OFR2 run on monoclinic Ag2In2Se3S (#6), +2% strain along [010], no Poisson relaxation finished: electronic density of states near the Fermi level (within about 0.2 eV) = 0.051 states/eV per atom, strain-induced change in total energy = 2.395 meV/atom, axial stress under uniaxial loading (tensile positive) = 1.501 GPa
OFR2 run on orthorhombic Ta3Ir5 (#38), under 3 GPa finished: calculated energy band gap = 0.00 eV
PET-OMat-S (machine-learned potential) run on monoclinic Cu2Ge4SbAs5 (#8) finished: bulk modulus B = 57 GPa
DFT (r2SCAN) run on HfNi (P4/nmm) finished: E_f = -0.25 eV atom⁻¹ [observed: HfNi (Cmcm): formation enthalpy = -0.501 eV per atom (by direct synthesis calorimetry)]
PET-OMAD-S (machine-learned potential) run on monoclinic AlInV2O8 (#12) finished: polycrystalline transverse sound velocity = 3.493 km/s, Θ_D (elastic) = 503.2 K
r2SCAN+rVV10 run on Pt2Cu5Ni (I4/mmm) finished: E_f = -0.11 eV atom⁻¹
hybrid DFT (HSE06) run on tetragonal MgSe (#136) finished: calculated energy band gap = 3.62 eV [observed: MgSe (zinc blende, F-43m): band gap = 4.05 eV (300 K)]
PET-OMat-S (machine-learned potential) run on tetragonal SrAg2P (#119) finished: E_f = -0.42 eV atom⁻¹
DFT-PBEsol run on tetragonal ordered MgS0.8Te0.2 (#82) finished: calculated energy band gap = 2.79 eV
r2SCAN+SOC run on orthorhombic TaWRu (#38) finished: electronic density of states near the Fermi level (within about 0.2 eV) = 0.773 states/eV per atom
SG4 run on tetragonal MgZr2Ge (#123) finished: E_f = -0.36 eV atom⁻¹
r2SCAN+rVV10 run on orthorhombic FeB (#63) finished: net magnetic moment μ = 0.95 Bohr magnetons per atom [observed: FeB (FeB type, Pnma): saturation moment per atom = 0.56 μB (bulk magnetic measurements)]
r2SCAN+SOC run on trigonal Ta8Si3C (#164) finished: E_f = -0.06 eV atom⁻¹
PET-OMAD-S (machine-learned potential) run on tetragonal In3As2Sb (#119) finished: bulk modulus B = 48 GPa
TASK run on rhombohedral Ba2CdCu (#160), fixed Ba2AgCu cell finished: electronic density of states near the Fermi level (within about 0.2 eV) = 0.845 states/eV per atom, average Fermi velocity = 3.918 10⁵ m/s
DFT (r2SCAN) run on HfNi5 (Cmmm), -1.5% biaxial strain in the (100) plane finished: wavenumber of the lowest-lying optical phonon at the Brillouin zone centre (negative if imaginary) = 123.1 cm-1
DFT (LDA) run on hexagonal CsRbS (#194) finished: calculated energy band gap = 2.55 eV
MACE-MPA-0+D3(BJ) (machine-learned potential) run on monoclinic AlAsSe3 (#12) finished: wavenumber of the lowest-lying optical phonon at the Brillouin zone centre (negative if imaginary) = 39.87 cm-1
r2SCAN+D3(BJ)-ATM run on monoclinic Sr2GeO4 (#11), under 4 GPa (remark: without LO-TO splitting) finished: highest-frequency Γ mode without LO–TO splitting = 773 cm-1
r2SCAN+rVV10 run on triclinic BeInAlSeS3 (#1) finished: ΔH_mix relative to BeInAlSe4 (I-4) and BeInAlS4 (I-4) = 3.820 meV/atom
DFT (r2SCAN) run on monoclinic Cu2ZnCdV2O8 (#12), (001) in-plane biaxial strain of +3% finished: strain-induced change in total energy = 11.62 meV/atom, average of the two in-plane principal stresses (tension taken as positive) = 5.105 GPa
HISS run on RbSnInCl6 (P312) finished: calculated energy band gap = 4.39 eV
DFT-PBEsol run on tetragonal WNbCu3Al3 (#99) finished: electrical resistivity at 300 K = 52.6 μΩ-cm
MS-B86bl run on Ba2PbF6 (Immm), +1.6% biaxial strain in the (010) plane finished: strain-induced change in total energy = 2.400 meV/atom, average of the two in-plane principal stresses (tension taken as positive) = 1.480 GPa
DFT-PBEsol run on Ca2Os2Ge2C (C2/m) finished: E_f = -0.41 eV atom⁻¹
r2SCAN-L run on hexagonal CaPt5 (#191), fixed CePt5 cell finished: electronic density of states near the Fermi level (within about 0.2 eV) = 0.643 states/eV per atom
DFT (r2SCAN) run on Co4AlGa2Ge (Pmmm) finished: average volume per atom = 11.6 Å3/atom
hybrid DFT (HSE06) run on monoclinic Sc4Ga5Si3 (#8) finished: calculated energy band gap = 0.00 eV
CHGNet 0.3.0 (machine-learned potential) run on monoclinic ordered GaP0.25Sb0.75 (#8), (001) in-plane biaxial strain of -1.6% finished: average volume per atom = 26.8 Å3/atom
DFT-PBEsol run on rhombohedral Ag5Pd (#155) finished: average volume per atom = 16.3 Å3/atom
hybrid DFT (HSE06) run on MgCN2 (R-3m), +2% biaxial strain in the (11-20) plane finished: calculated minimum direct energy gap = 5.888 eV
DFT (r2SCAN) run on orthorhombic CsLuGaF7 (#38) finished: average volume per atom = 15.0 Å3/atom